First-principles data

Formula	Symmetry	System	Functional	Remark	Result	expt.
lanthanum diselenide	Pma2	substitutional S on the Se site (S_Se) (site 4 of 4), site fraction 1/16	DFT-r2SCAN	-	calculated widest gap near the Fermi level 0.571 eV; calculated gap between filled and empty levels 0.571 eV	LaSe2 (P21/c): band gap = 1.06 eV (film, optical transmission)
VOF2	P1	Fe substituting for V (site 4 of 4), 1 in 12	DFT-HSE06	doubtful: the cell isn't fully relaxed	calculated widest gap near the Fermi level 2.263 eV; calculated gap between filled and empty levels 2.263 eV; net spin moment of the cell 15 μB; largest spin moment on one atom 4.207 μB	-
CaAgAsO4	I-4	neutral F interstitial, 28-atom cell	DFT-r2SCAN	-	calculated widest gap near the Fermi level 1.990 eV; calculated gap between filled and empty levels 0.330 eV	-
ZnInAlTe4	I-4	-	M05	-	calculated widest gap near the Fermi level 2.731 eV; calculated gap between filled and empty levels 2.731 eV	-
beta-CuCNS	R3m	-	DFT-HSE06	-	calculated widest gap near the Fermi level 3.526 eV; calculated gap between filled and empty levels 3.526 eV	band gap = 3.6 eV (beta, hexagonal (rhombohedral), powder, UV-visible absorption)
Ba3WO6	C2/m	-	DFT-HSE06	-	calculated widest gap near the Fermi level 4.063 eV; calculated gap between filled and empty levels 4.063 eV	-
Ge4Se3Te	Pmn21	-	HLE17	-	calculated widest gap near the Fermi level 1.174 eV; calculated gap between filled and empty levels 1.174 eV	-
LiSb3O8	P21/c	-	DFT-HSE06	-	calculated widest gap near the Fermi level 2.969 eV; calculated gap between filled and empty levels 2.969 eV	-
corundum-type indium oxide	-	substitutional Ca on the In site (Ca_In), site fraction 1/16	DFT (LDA)	-	calculated widest gap near the Fermi level 1.250 eV; calculated gap between filled and empty levels 0.000 eV	undoped In2O3 (corundum type, R-3c): band gap = 3.0 eV (approximate)
Cd3Zn3SeTe5	P3m1	neutral Te-on-Zn antisite (next to 1 Se and 3 Te), 36-atom cell	HSE06@PBE	-	calculated widest gap near the Fermi level 0.847 eV; calculated gap between filled and empty levels 0.847 eV	-
BiAlB2O6	C2	Cd substituting for Al, 1 in 4	DFT-r2SCAN	-	calculated widest gap near the Fermi level 4.183 eV; calculated gap between filled and empty levels 0.226 eV	-
K2PtC6N6	P-31m	-	vdW-DF2	-	calculated widest gap near the Fermi level 5.640 eV; calculated gap between filled and empty levels 5.640 eV	-
ZnSnPSb	Cc	-	DFT-r2SCAN	-	calculated widest gap near the Fermi level 0.535 eV; calculated gap between filled and empty levels 0.535 eV	-
magnesium sesquicarbide	C2/m	-	HISS	-	calculated widest gap near the Fermi level 2.649 eV; calculated gap between filled and empty levels 2.649 eV	-
Zn3Se2Te	P3m1	neutral O at an interstitial site (O_i), periodic cell with 48 atoms	DFT-PBEsol	-	calculated widest gap near the Fermi level 0.574 eV; calculated gap between filled and empty levels 0.574 eV	-
Al4P3As	P3m1	substitutional Sb on the As site (Sb_As), site fraction 1/4	DFT-PBEsol	-	calculated widest gap near the Fermi level 1.097 eV; calculated gap between filled and empty levels 1.097 eV	-
stannite Cu2ZnGeS4	I-42m	Co substituting for Zn, 1 in 4	DFT-HSE06	-	calculated widest gap near the Fermi level 1.758 eV; calculated gap between filled and empty levels 1.758 eV; net spin moment of the cell 3 μB; largest spin moment on one atom 2.570 μB	undoped Cu2ZnGeS4 (stannite, I-42m): band gap = 2.25 eV (300 K, direct)
Cs3GaF6	R-3	S substituting for F, 1 in 24	PBE0	-	calculated widest gap near the Fermi level 3.392 eV; calculated gap between filled and empty levels 2.851 eV; net spin moment of the cell 1 μB; largest spin moment on one atom 0.654 μB	-
titanium disulfide	I41/amd	substitutional Zr on the Ti site (Zr_Ti), site fraction 1/8	DFT-HSE06	-	calculated widest gap near the Fermi level 0.350 eV; calculated gap between filled and empty levels 0.350 eV	undoped TiS2 (CdI2 type, P-3m1): band gap = 0.3 eV (single crystal)
Mg3CdZn4S8	Cm	neutral S vacancy defect (Vac_S) (site 8 of 8), periodic cell with 32 atoms	DFT-HSE06	-	calculated widest gap near the Fermi level 2.454 eV; calculated gap between filled and empty levels 2.454 eV	-
PdTe2O5	C2/c	neutral O vacancy (site 1 of 3), 32-atom cell	HSE12	-	calculated widest gap near the Fermi level 2.777 eV; calculated gap between filled and empty levels 2.777 eV	-
chalcopyrite magnesium germanium phosphide	-	-	r2SCAN-L	-	calculated widest gap near the Fermi level 1.705 eV; calculated gap between filled and empty levels 1.705 eV	MgGeP2 (sphalerite, F-43m): band gap = 2.0 eV
Hg2Zn5Se7	Imm2	substitutional Al on the Hg site (Al_Hg), site fraction 1/4	DFT-HSE06	-	calculated widest gap near the Fermi level 1.243 eV; calculated gap between filled and empty levels 0.000 eV	-
HfZrS2Se2	P21/m	neutral Zr-on-Hf antisite defect (Zr_Hf), periodic cell with 24 atoms	rVV10	-	calculated widest gap near the Fermi level 0.551 eV; calculated gap between filled and empty levels 0.551 eV	-